r2SCAN meta-GGA predicts that W3B2 in Cmmm, orthorhombic has a volume of 11.5 Å3/atom.

r2SCAN meta-GGA predicts that Sc2Ag3 in I4/mmm, tetragonal has a volume of 19.1 Å3/atom.

r2SCAN+U predicts that Sr2YFe2AlO7 in Ima2, orthorhombic has a volume of 13.4 Å3/atom.

r2SCAN+rVV10 predicts that ZnAuGaS3 in Cm has a volume of 20.3 Å3/atom.

HSE06 hybrid DFT gives Y5AuTe4 in I4/m, tetragonal a volume of 28.7 Å3/atom.

r2SCAN meta-GGA predicts that olivine-type Mg2SiSe4 has a volume of 23.4 Å3/atom.

r2SCAN meta-GGA gives Hf3Zr2N4 in C2/m, monoclinic a volume of 13.1 Å3/atom.

r2SCAN meta-GGA gives beta-V3S a volume of 12.4 Å3/atom. Experimentally, V3S (I-42m) has a volume of 12.86 Å³/atom (diffraction).